DyPtGe2 (Immm): calculated and measured properties

Volume: calculated: r2SCAN meta-GGA 19.21 Å³/atom | experiment: 19.14 Å³/atom (diffraction); 19.13 Å³/atom (diffraction)